formula	space group	case	method	refractive index at 589 nm with excitons	experimental value
ilmenite-type ZnGeO3	R-3	-	HSE06+BSE	1.990	-
MgCdZn4S6	No. 8	-	HSE06+BSE	2.532	-
gahnite (zinc aluminate)	-	ε_biax = +1.2% in the (111) plane	G0W0+BSE	1.789	unstrained ZnAl2O4 (Fd-3m): refractive index 1.805 (at 589 nm)
K2NiF4-type dicalcium silicate	No. 139	under 8 GPa pressure	HSE06+BSE	1.962	Ca2SiO4 (larnite) at ambient pressure: refractive index 1.715 (at 589 nm, single tabulated value)